Simulation summary

With r²SCAN, we obtain for FeCo₂ (Cmcm) a magnetic moment at the Fe site of 2.95 Bohr magnetons. With r²SCAN, we obtain for Y2ScHfAs4 (P2/m) a C44 of 82.1 GPa, a C55 of 81.4 GPa, a C66 of 65.7 GPa, a C15 of -22.2 GPa, a C25 of 22.6 GPa and a C35 of -0.3 GPa. With r2SCAN+U, we obtain for Sr₆Fe₅O₁₅ (P1) a shortest Fe–O distance of 1.82 Å and a shortest Sr–O distance of 2.38 Å. Calculations on 8H-cadmium diiodide (P3m1) with r2SCAN+rVV10 shifted to the HSE06 gap yield a refractive index n (λ → ∞) of 2.24, an ε_∞ of 5.00, a refractive index at 589 nm of 2.34, a long-wavelength refractive-index anisotropy of 0.028, a 589 nm birefringence of 0.029 and an Abbe number of 15. Experiment gives CdI2 (phase not stated) a refractive index of 2.7 (at 600 nm), an electronic permittivity of 4.3 (along c, infrared reflectivity) and a size of the birefringence of 0.2 (single crystal, at 650 nm, approximate, uniaxial negative). Calculations on WMn₃Pd₁₂ (P4/mmm) with r²SCAN yield a net spin moment of 0.9 μ_B/atom. With r2SCAN+U+rVV10, we obtain for cesium tetrabromomanganate (Pnma) an effective mass of electrons of 0.48 m0. Calculations on V₂FeRh₃ (Cmmm) with r²SCAN yield an average volume of vanadium atoms by Bader partitioning of 9.6 Å^3, an average volume of iron atoms by Bader partitioning of 11.0 Å^3 and an average volume of rhodium atoms by Bader partitioning of 16.6 Å^3. With r²SCAN, we obtain for Rh2AuGe4 (R-3m) a density of states at the Fermi level with spin-orbit coupling of 0.41 per eV per atom. With r2SCAN+rVV10, we obtain for TlCd₂InCl₈ (C2/m) a hole eff. mass (5° from a) of 0.44 m0, a hole effective mass m_h* at 5° from the (001) normal of 5.5 m0 and a hole effective mass along the b axis of 33 m0. With r²SCAN, we obtain for La3Mg2Pt3In (Amm2) a σ_abs/V for a small spherical nanoparticle in water at λ = 400–700 nm of 22 μm²/μm³ and a σ_abs/V for a small spherical nanoparticle in water at λ = 700–1350 nm of 6.6 μm²/μm³. With r²SCAN, we obtain for VPd₁₄Sn (P4/mmm) a shortest V–Pd distance of 2.73 Å, a distance between nearest palladium atoms of 2.74 Å and a shortest Pd–Sn distance of 2.77 Å. With r²SCAN, we obtain for L21 TmAu₂In an ε_2 at 3 eV excluding the intraband (Drude) term of 5.2 and an ε_2 at 5 eV excluding the intraband (Drude) term of 6.9. With r²SCAN, we obtain for CrIr₂Al₈ (Immm) a D(E_F) of 0.12 per eV per atom. With r2SCAN+rVV10, we obtain for Tl₃Nd₂HoS₆ (C2/m) (remark: 4f levels left out) an energy above the convex hull of 4 meV atom⁻¹, a density of 6.48 g/cm³ and a ΔE_f with SOC of -1.662 eV per atom. With r2SCAN+rVV10, we obtain for CsLiCd₂Br₆ (C2/c) an absolute value of eQV_zz/h at the lithium nucleus of 0.085 MHz, a highest Li NQR frequency of 0.043 MHz, a Cd-site V_zz of -6.54 ×10²¹ V/m² and an asymmetry parameter η of the Cd EFG tensor of 0.30. Calculations on CsRb₂Cu₂Cl₆ (C2/m) with HSE06 yield a calculated min. direct gap of 0.32 eV. With r²SCAN, we obtain for Nb₂Co₂In (P4/mbm) an E_form of -0.1 eV per atom. With r2SCAN+U, we obtain for strontium cobalt vanadate (I4₁cd) a modulus of elasticity in shear of 45.3 GPa, an elastic modulus of 117 GPa, a Poisson's ratio of 0.29, a density of 4.55 g/cm³, a bulk modulus −V(∂P/∂V) of 93.9 GPa and an A^U of 0.02. Calculations on CaZn₁₁Ga (C2/m) with r²SCAN yield a zinc 3d occupation number per atom of 10, a mean energy of the filled zinc 3d states measured from the Fermi level of -7.83 eV, a gallium 4s occupation number per atom of 1.6, a mean energy of the filled gallium 4s states measured from the Fermi level of -7.16 eV, a gallium 4p occupation number per atom of 3.6 and a mean energy of the filled gallium 4p states measured from the Fermi level of -3.96 eV. With r2SCAN+rVV10, we obtain for Cu₂AsBr₅ (P1) an E_form of -0.3 eV per atom. With r²SCAN, we obtain for Y₂Ru₂Al (C2/c) a Re ε_r at 633 nm wavelength of 2.2 and an imaginary part of the relative permittivity at 633 nm of 23. With HSE06, we obtain for SbS₂ (C2/m) a calculated min. direct gap of 2.08 eV, a calculated E_g (with SOC) of 1.69 eV and a calculated direct band gap with SOC of 2.01 eV. With r²SCAN, we obtain for Tb₃ReO₇ (Amm2) an incompressibility of 145 GPa. With r²SCAN, we obtain for NbMnGe (P6̄2m) an atomic volume of 15 Å³ per atom. In experiments on it, the volume is 14.94 Å³/atom (diffraction).